Computed values

At the HSE06 level, half-Heusler LuPtSb (F-43m) shows a computed VBM–CBM gap of 0.61 eV.
At the HSE06 level, the point defect Ge_Ga (site 2 of 2) in Ga₂In₅P₇ (R3m) (1 in every 6 substituted) shows a computed width of the largest electronic gap close to E_F of 0.458 eV and a computed gap between the highest occupied and lowest unoccupied levels of 0.000 eV.
As measured, FeHO2 (Pnma) has an ordered moment of 4.45 μB (powder, for Fe, neutron diffraction). According to revPBE0, FeHO₂ (P1) has a computed width of the largest electronic gap close to E_F of 4.125 eV, a computed gap between the highest occupied and lowest unoccupied levels of 4.125 eV and a largest local magnetic moment (spin contribution) of 4.194 μB.
At the r²SCAN level, a (100) film of EuZnSbF (about 8 Å thick) shows a CBM depth below vacuum of 2.66 eV.
At the vdW-DF3-opt1 level, the neutral point defect Gaᵢ in Ga₇InS₄Se₄ (Pm) (32-atom host supercell, chemical potentials taken from the elemental phases) (remark: doubtful: it includes the strain energy of another functional's geometry) shows a defect formation enthalpy ΔH_f of 1.54 eV.
At the LDA level, the neutral point defect v_Sn (site 1 of 4) in S₃SeSn₄Te₄ (P3m1) (36-atom host supercell, chemical potentials taken from the elemental phases) (remark: doubtful: it includes the strain energy of another functional's geometry) shows a defect formation enthalpy ΔH_f of 1.28 eV.
According to MACE-MPA-0 (machine-learned potential), the neutral point defect v_Te (site 1 of 2) in S₂SbTe₃Y₆ (C2/m) (36-atom host supercell, chemical potentials taken from the elemental phases) has a defect formation enthalpy ΔH_f of 3.49 eV.
At the r2SCAN+D4 level, the neutral point defect v_P (site 1 of 4) in Al₇As₄GaP₄ (P1) (cell size N_atoms = 32) (remark: doubtful: the moment doesn't fit the electron count, so bands are partly filled on this k-mesh) shows a net spin magnetic moment per cell of 0.516 μB and a largest local magnetic moment (spin contribution) of 0.050 μB.